First-principles data

Crystal & Space group & Case & Method & Remark & Result & lab value \\
\hline
(110)-oriented Li$_4$SrN$_2$ surface & I4$_1$/amd, no. 141 & 5.4 Å slab & vdW-DF-cx & doubtful: it includes the strain energy of another functional's geometry & surface formation energy 1.24 J/m^2 & - \\
Tl$_2$SrPbI$_6$ & C2/m, no. 12 & - & DFT (PBE) & doubtful: it includes the strain energy of another functional's geometry & E$_{form}$ -1.10 eV/atom & - \\
LiTaO$_3$ (lithium tantalate) & C2/m, no. 12 & - & MACE-MPA-0 (machine-learned potential) & - & atomic volume 12.5 A^3/atom & LiTaO3 (R3c): volume 10.56 Å³/atom (diffraction) \\
PtPdTe$_2$S$_2$ & Pm, no. 6 & neutral antisite S on the Te sublattice (9-fold site), supercell size: 24 atoms, reference: pure elements & revTPSS & doubtful: it includes the strain energy of another functional's geometry & defect formation enthalpy ΔH$_f$ 0.25 eV & - \\
(110)-oriented RhTaO$_4$ surface & I4$_1$md, no. 109 & 9.5 Å slab & DFT-LDA & - & electron affinity χ 6.38 eV & - \\
half-Heusler HfNiPb & - & - & DFT (PBEsol) & - & length of lattice vector a 6.119 angstrom; density 12.88 g cm⁻³; ⟨d$_{NN}$⟩ 2.649 angstrom; mean nearest-neighbour (NN) distance of lead for a coordination number of 4 2.649 angstrom & - \\
(11$\bar{2}$0)-oriented wurtzite aluminium phosphide surface & P6$_3$mc, no. 186 & 13.5 Å slab & HSE06@PBE & - & theoretical bandgap 2.49 eV & bulk AlP (F-43m): band gap 2.45 eV (300 K, indirect absorption edge) \\
SiO2 & I-4m2 & - & HSE06@PBE & - & theoretical max. energy gap near E$_F$ 7.464 eV; theoretical HOMO-LUMO gap 7.464 eV & SiO2 (quartz, P3121): band gap 9.0 eV (approximate) \\
Pb$_2$SSe & R$\bar{3}$m, no. 166 & - & r2SCAN meta-GGA & - & length of lattice vector a 4.297 angstrom; lattice constant c 21.04 angstrom & - \\
θ-aluminium oxide & C2/m, no. 12 & - & DFT (PBEsol) & - & theoretical bandgap 4.54 eV & band gap 7.4 eV (θ) \\
(11$\bar{2}$0)-oriented Ga$_2$Al$_3$P$_4$As surface & R3m, no. 160 & 3.9 Å slab & vdW-DF-C09 & - & ionization potential 5.63 eV & - \\
BaCdOSe & Pm & - & r2SCAN meta-GGA & - & theoretical bandgap 0.74 eV & - \\
NaLiNb$_2$Br$_{12}$ & Pc, no. 7 & - & DFT-LDA & doubtful: it includes the strain energy of another functional's geometry & E$_{form}$ -1.49 eV/atom & - \\
Ga3PAs2 & Imm2 & (010) surface, 6.0 Å film & DFT (PBE) & - & electron affinity χ 4.72 eV & - \\
zincblende SnGe & - & - & r2SCAN meta-GGA & - & bulk modulus 55 GPa & - \\
IrNiCuAl3 & P4mm & (110) surface, 8.4 Å film & r2SCAN meta-GGA & - & electron work function 4.87 eV & - \\
(010)-oriented Cs$_4$PdNiSb$_4$ surface & C2/m, no. 12 & 11.3 Å slab & SevenNet-0 (machine-learned potential) & doubtful: the cells may differ in a second way, such as a distortion that only some of them made, so their differences needn't come from the stated change & surface formation energy 0.06 J/m^2 & - \\
ScCu2PS2 & I4/mmm & (100) surface, 3.7 Å film & PET-OMat-S (machine-learned potential) & - & surface formation energy 0.58 J/m^2 & - \\
Ti2CN & P-3m1 & Hf substituting for Ti, 12.5% Hf & DFT (PBE) & - & length of lattice vector a 3.020 angstrom; lattice constant c 5.196 angstrom; mean dopant–neighbour distance over the 6 closest atoms 2.220 angstrom; relative change in volume per atom 3.140 % & - \\
(100)-oriented NbW$_2$Si$_6$ surface & C2/m, no. 12 & 16.0 Å slab & DFT (PBE) & - & electron work function 4.33 eV & - \\
Ge$_7$C & C2/m, no. 12 & neutral C self-interstitial, 32-site supercell & GFN1-xTB (tight binding) & - & DOS within ~0.4 eV of E$_F$ 0.178 states/eV per atom & - \\
(100)-oriented HfSnO$_4$ surface & Cmmm, no. 65 & 6.8 Å slab & DFT-LDA & - & electron affinity χ 6.25 eV & - \\
(001)-oriented C54 titanium disilicide surface & Fddd, no. 70 & 4.3 Å slab & DFT-LDA & - & surface formation energy 2.18 J/m^2 & - \\
cubic BaSnO3 & Pm-3m & - & DFT (PBE) & - & v$_L$ (polycrystal) 6.063 km/s; polycrystalline transverse sound velocity 3.588 km/s; Debye temperature Θ$_D$ from the average sound velocity 483.8 K & longitudinal speed of sound 6.373 km/s (polycrystal, 95% dense, ultrasonic pulse-echo), transverse speed of sound 3333 m/s (cubic perovskite), Debye temperature 497 K (cubic, single crystal, calorimetric, undoped, flux-grown, specific heat) \\